{"formula": "RbAmO2F2", "sg": "R-3m, #166", "xc": "PBEsol", "largest local magnetic moment (spin contribution) [μB]": 3.393}
{"formula": "C12H24MnN6O2S4", "sg": "P21/c, #14", "case": "P = 4 GPa", "xc": "PBEsol+SOC", "largest local magnetic moment (spin contribution) [μB]": 4.327, "maximum absolute local orbital moment [μB]": 0.002}
{"formula": "K3NiO2", "sg": "P42/mnm, #136", "xc": "mBEEF", "largest local magnetic moment (spin contribution) [μB]": 0.859}
{"formula": "HoCsSe2", "sg": "R-3m, #166", "xc": "AM05+U", "remark": "doubtful: the run may have ended in a false, metastable or unconverged electronic or spin state", "largest local magnetic moment (spin contribution) [μB]": 3.647}
{"formula": "CuSiO3 (copper metasilicate)", "sg": "Pmma, #51", "case": "-2.4% equibiaxial strain in (001)", "xc": "mBEEF", "remark": "not the ground state", "largest local magnetic moment (spin contribution) [μB]": 0.712}
{"formula": "VOF2 (vanadium oxydifluoride)", "sg": "Imm2, #44", "case": "90° magnetic spiral", "xc": "LDA+U", "largest local magnetic moment (spin contribution) [μB]": 0.764, "total energy difference ΔE relative to the FM-initialised state [meV per V atom]": -0.131}
{"formula": "CuCrO2 (cuprous chromite)", "sg": "P63/mmc, #194", "case": "+1.5% equibiaxial strain in (0001)", "xc": "r2SCAN", "largest local magnetic moment (spin contribution) [μB]": 2.756, "lab value": "unstrained CuCrO2 (R-3m): ordered moment 2.8 μB (single crystal, for Cr, 5 K, neutron diffraction)"}
{"formula": "Mg2NiO3", "sg": "Immm, #71", "xc": "TM", "largest local magnetic moment (spin contribution) [μB]": 1.547}
{"formula": "H6VO3F3", "sg": "R3m, #160", "case": "P = 3 GPa", "xc": "v2-sregTM", "largest local magnetic moment (spin contribution) [μB]": 1.822}
{"formula": "Mn2GeCl6", "sg": "C2/m, #12", "case": "FM configuration", "xc": "LDA", "largest local magnetic moment (spin contribution) [μB]": 4.458}
{"formula": "Rb2MoOCl5", "sg": "I4mm", "xc": "HLE17", "largest local magnetic moment (spin contribution) [μB]": 0.981}
{"formula": "BaFeS2O8", "sg": "P-3m1", "case": "+0.75% uniaxial strain along [0001]", "xc": "r²SCAN+rVV10", "largest local magnetic moment (spin contribution) [μB]": 3.609}
{"formula": "LiFeHfZrO6", "sg": "R3, #146", "xc": "HSE06", "largest local magnetic moment (spin contribution) [μB]": 4.187}
{"formula": "Cd2FeHgTe4", "sg": "Pmm2", "case": "+2.25% uniaxial strain along [010], other dimensions held", "xc": "HISS", "largest local magnetic moment (spin contribution) [μB]": 3.704, "strain-induced change in total energy [meV/atom]": 3.674, "tension-positive uniaxial stress [GPa]": 1.537}
{"formula": "Na2MoF6", "sg": "P-31m", "case": "+1.5% biaxial strain in the (10-10) plane", "xc": "r2SCAN", "largest local magnetic moment (spin contribution) [μB]": 1.721, "strain-induced change in total energy [meV/atom]": -19.45, "average in-plane normal stress (+ tensile, − compressive) [GPa]": 0.749}
{"formula": "KRbU2O6", "sg": "Fm-3m", "case": "+3% uniaxial strain along [111]", "xc": "PBEsol", "largest local magnetic moment (spin contribution) [μB]": 1.055, "median optical transition energy [eV]": 6.379, "strain-induced change in total energy [meV/atom]": 5.813, "tension-positive uniaxial stress [GPa]": 4.068}